Simulation summary

1. orthorhombic Nb₂S₅ [Pmmn, #59], at 4 GPa: SCAN (remark: doubtful: it includes the strain energy of another functional's geometry) enthalpy relative to the I4/mmm structure -371.8 meV/atom
2. Sr4Te3Se [Pm-3m]: MACE-MPA-0 (machine-learned potential) volume 36 Å³/atom
3. orthorhombic Ni₆AuCu₂Sn₃ [Immm, #71], +1% biaxial strain in the (100) plane: r2SCAN density of states within about 0.4 eV of the Fermi level 0.519 states/eV per atom
4. monoclinic Cu₃CdGe₄O₈ [Pm, #6]: optB88-vdW calculated band gap 0.0 eV
5. rhombohedral SnZnO₂ [R-3m, #166]: SCAN (remark: doubtful: it includes the strain energy of another functional's geometry) energy of formation -1.0 eV/atom
6. rhombohedral Hf₅SiN₈ [R-3m, #166]: PBE (remark: doubtful) hole mass (harmonic mean over directions) 0.626 m_e
7. 2H-tungsten diselenide, +4.5% biaxial strain in the (0001) plane: PBE+D3(BJ) (remark: without LO-TO splitting) top optical phonon 291 cm-1; vs experiment: unstrained WSe2 (P63/mmc): highest zone-centre phonon 310 cm⁻¹ (resonant Raman scattering)
8. cubic Hg₂O (mercurous oxide) [Pn-3m, #224], at 0.5 GPa: r2SCAN volume 23 Å³/atom
9. BiAsTa2O4S4, sheet, on the lattice of BiPTa2O4S4: HSE06 (remark: doubtful) electron affinity 3.7 eV
10. tetragonal Zn₄CI₄ [I4/mmm, #139]: PBEsol volume 22 Å³/atom
11. RuCoIrPdSi8 [Pmm2]: PBE density of states within about 0.4 eV of the Fermi level 0.318 states/eV per atom
12. GaNbO4 [Pmc21]: SevenNet-0 (machine-learned potential) lowest optical phonon at the zone centre (negative if imaginary) 39.30 cm⁻¹
13. orthorhombic HfSn₃Se₈ [Cmmm, #65]: PBE (remark: doubtful: the average over energy may be far from the value at the Fermi level itself, and can even change the other way) density of states within about 0.4 eV of the Fermi level 0.354 states/eV per atom
14. HfZrSe₄, free-standing 2D crystal, -2.4% uniaxial strain in its plane, at right angles to a shortest lattice vector: GLLB-SC mean electron mass 0.30 m_e
15. rhombohedral SnSi₄C₅ [R3m, #160], -1.5% uniaxial strain along [11-20]: LDA volume 11 Å³/atom
16. trigonal AgAuSn₂ [P-3m1, #164]: PBE volume 24 Å³/atom
17. orthorhombic MnPtNi₂ [Pmm2, #25]: PBEsol density of states within about 0.2 eV of the Fermi level 1.127 states/eV per atom, mean Fermi velocity 2.325 10⁵ m/s, spin polarisation near the Fermi level -6.08 %, largest spin moment on one atom 3.294 μB
18. orthorhombic Al₃As₂Sb [C222, #21]: PBE volume 26 Å³/atom
19. orthorhombic ZrGeO₄ (zirconium germanate) [Cmmm, #65]: PBEsol hole mass (harmonic mean over directions) 1.697 m_e, shear modulus (Hill average) 107.0 GPa, Young's modulus (Hill average) 275.9 GPa
20. ε-Hf₃N₂: PET-MAD-S 1.6 (machine-learned potential) energy of formation -1.6 eV/atom
21. CuScCr2Se6 [R3]: PBEsol net moment 0.5 μB/atom
22. hexagonal WMoS₄ [P-6m2, #187]: PBE+D3(BJ) volume 17 Å³/atom
23. orthorhombic VSn₂ [Fddd, #70], -0.8% uniaxial strain along [010]: PET-OMAD-S (machine-learned potential) energy relative to the unstrained cell 0.559 meV/atom, uniaxial stress, positive in tension -1.125 GPa
24. hexagonal GaBC [P-6m2, #187]: MS2 density of states within about 0.2 eV of the Fermi level 0.213 states/eV per atom, mean Fermi velocity 9.012 10⁵ m/s
25. 14H-silicon carbide [P3m1, #156], +1.5% biaxial strain in the (10-10) plane: PET-OMat-S (machine-learned potential) volume 11 Å³/atom; vs experiment: unstrained SiC (P3m1): volume 10.35 Å³/atom (diffraction)
26. hexagonal molybdenum disilicide, +3.6% biaxial strain in the (0001) plane: WC (remark: doubtful: the gap is so narrow that the bands may be crossed or inverted) calculated band gap 0.1 eV
27. tetragonal MnCoPt₆ [P4/mmm, #123], +2.25% shear strain between [001] and [100]: PBEsol net moment 0.9 μB/atom
28. cubic potassium chromium trifluoride: PBEsol largest spin moment on one atom 3.695 μB; vs experiment: KCrF3 (monoclinic perovskite (I112/m), C2/m): ordered moment 3.34 μB (for Cr, 10 K, neutron powder diffraction)
29. monoclinic PbSe₂O₅ (lead diselenite) [P2₁/c, #14], -1% uniaxial strain along [010]: MACE-MPA-0 (machine-learned potential) volume 18 Å³/atom; vs experiment: unstrained PbSe2O5 (P21/c): volume 15.58 Å³/atom (295 K, diffraction)
30. AsTaO4 [Cmmm], started as P-1: WC calculated band gap 1.0 eV
31. hexagonal ZrMoSe₄ [P-6m2, #187]: GFN1-xTB (tight binding) (remark: doubtful: it relaxed to a cell whose proportions differ from the given one's by over 8%) shear modulus (Hill average) 15.39 GPa, Young's modulus (Hill average) 41.51 GPa, elastic constant C11 111.8 GPa, elastic constant C12 43.44 GPa, elastic constant C13 13.83 GPa
32. Mg3La [Fm-3m]: r2SCAN (remark: without LO-TO splitting) top optical phonon 231 cm-1